## HfTe (space group P-6m2), at 4 GPa
HSE12s results
volume: 22.4 Å³/atom

## MoTaAlC (space group P63mc)
HISS+SOC results
volume: 13.5 Å³/atom

## Na4Be4AsP3 (space group I4mm)
GGA-PBEsol results
volume: 15.9 Å³/atom

## NbTe (space group P-6m2)
vdW-DF-cx results
volume: 21.3 Å³/atom

## InGaZnO4 (space group R3m), ε_[0001] = -2%, uniaxial
r2SCAN+D4 results
volume: 11.5 Å³/atom

## BiNbO4 (space group Cmc21)
r²SCAN results
volume: 13.9 Å³/atom
experiment: BiNbO4 (P-1): volume = 13.55 Å³/atom (diffraction)

## Mn2PtGe (space group P4/mmm), -2.4% uniaxial strain along [100]
HSE results
volume: 15.5 Å³/atom

## Sr2HgP2 (space group I4/mmm)
PBEsol+D3 results
volume: 29.6 Å³/atom